Computed values

| formula | symmetry | case | functional | atomic volume [Å³/atom] | lab value |
|---|---|---|---|---|---|
| MnO2 | Pnnm | - | MACE-MPA-0 (machine-learned potential) | 9.8 | MnO2 (P42/mnm): volume 9.30 Å³/atom (diffraction) |
| Sb2MnFeO6 | R3 | +3% strain applied along the [0001] axis | DFT-PBEsol | 12.3 | - |
| Pt3Cd7 | Im-3m | - | DFT-r2SCAN | 21.3 | - |
| rhombohedral Al4C3 | - | +3% equibiaxial strain in (0001) | DFT-r2SCAN | 12.0 | unstrained Al4C3 (R-3m): volume 11.42 Å³/atom (diffraction) |
| TaVO5 | P2/m | - | DFT (LDA) | 11.9 | TaVO5 (Pnma): volume 16.19 Å³/atom (diffraction) |
| ThSb2 | P4/nmm | - | PET-OMat-S (machine-learned potential) | 29.9 | volume 28.97 Å³/atom (diffraction) |
| Pb2ZrSnO6 | P4mm | - | SevenNet-l3i5 (machine-learned potential) | 14.7 | - |
| α-Sn | - | - | DFT-PBE | 36.9 | volume 34.19 Å³/atom (diffraction) |
| α-Ti | - | +1% equibiaxial strain in (0001) | DFT-r2SCAN | 17.5 | unstrained Ti (P63/mmc): volume 17.64 Å³/atom (diffraction) |
| alpha-CoSO4 | - | - | SevenNet-0 (machine-learned potential) | 11.5 | CoSO4 (Pnma): volume 11.45 Å³/atom (diffraction) |
| ordered Hf0.5Zr0.5O2 | P-4m2 | - | DFT-PBEsol | 10.9 | - |
| Sc3CoBC3 | Cm | +0.75% uniaxial strain along [100] | DFT-PBE | 11.6 | - |